Computed values

GGA-PBE predicts that tetragonal CrLaN₂ in P4/mmm has a ΔH_f of -0.91 eV atom⁻¹. r²SCAN predicts that monoclinic Mn₆Na₅Sb₄As₂ in Cm has a ΔH_f of -0.49 eV atom⁻¹. r2SCAN+rVV10 gives KNiP in P63/mmc a ΔH_f of -0.35 eV atom⁻¹. In the lab, KClO3 (P21/m) shows a formation enthalpy of -397.7 kJ/mol (298.15 K, National Bureau of Standards evaluation of thermochemical measurements). GGA-PBE gives KClO3 in P213 a ΔH_f of -0.72 eV atom⁻¹. GGA-PBE predicts that ScTe in P63/mmc has a ΔH_f of -1.16 eV atom⁻¹. r²SCAN predicts that hexagonal potassium lanthanum fluoride in P6̄ has a ΔH_f of -4.02 eV atom⁻¹. r²SCAN predicts that rhombohedral sodium chromium disulfide (NaCrS₂) in R3m has a ΔH_f of -1.25 eV atom⁻¹. r2SCAN+U gives orthorhombic Al₃FeO₆ in Pna2₁ a ΔH_f of -2.94 eV atom⁻¹. GGA-PBE predicts that orthorhombic VBaLiS₄ in I222 has a ΔH_f of -1.34 eV atom⁻¹. HSE06 gives FeF4 in I41md a ΔH_f of -2.06 eV atom⁻¹. r2SCAN+rVV10 gives rhombohedral SnLu₂Tl₂S₅ in R3m a ΔH_f of -1.43 eV atom⁻¹. r²SCAN predicts that orthorhombic Ni₄K₇S₂F₇ in Cmmm has a ΔH_f of -2.10 eV atom⁻¹.